Within HSE12s, Mg2Ge3 [C2/m] is found to have a volume per atom of 19.4 Å³/atom.

Within HSEsol, ordered Ti₂NiSi₁.₅Ge₀.₅ [Amm2] is found to have a volume per atom of 13.6 Å³/atom.

cubic perovskite LaTiO₃ (P = 8 GPa) was studied in mBEEF, where its volume per atom equals 11.7 Å³/atom. Measurements on LaTiO3 (Pm-3m) at ambient pressure find a volume of 12.05 Å³/atom (diffraction).

TiAuGa [P-6m2] was studied in GGA-PBEsol, where its volume per atom equals 16.0 Å³/atom.

ordered Ba₀.₇₅Sr₀.₂₅CuO₂ [Cm] ((010)-plane biaxial strain: +2%) was studied in optPBE-vdW, where its volume per atom equals 16.9 Å³/atom.

Au2GaPb2 [Cmc21] (-0.75% uniaxial strain along [100]) was studied in r²SCAN, where its volume per atom equals 25.8 Å³/atom.

Within r²SCAN+D3(BJ), C₁₈H₁₀F₂N₂O₄ [P1̄] is found to have a volume per atom of 9.9 Å³/atom. Experiment gives C18H10F2N2O4 (P-1) a volume of 10.92 Å³/atom (293 K, diffraction).

Within SCAN+rVV10, tetragonal SrHfO3 [I4/mcm] (+1.5% uniaxial strain along [110]) is found to have a volume per atom of 13.5 Å³/atom.

VFe₂Al [Fm3̄m] ((001)-plane biaxial strain: -1%) was studied in r²SCAN, where its volume per atom equals 11.2 Å³/atom.

ordered ZnSn₀.₅Ge₀.₅P₂ [P1] was studied in SevenNet-l3i5+D3(BJ) (machine-learned potential), where its volume per atom equals 21.0 Å³/atom.

Within r²SCAN, Al2SiO5 [Pnnm] (at 4 GPa) is found to have a volume per atom of 10.4 Å³/atom. As measured, Al2SiO5 (Pnnm) at ambient pressure has a volume of 10.69 Å³/atom (diffraction).

Ba₄Zr₃O₁₀ [I4/mmm] was studied in GGA-PBEsol, where its volume per atom equals 15.4 Å³/atom.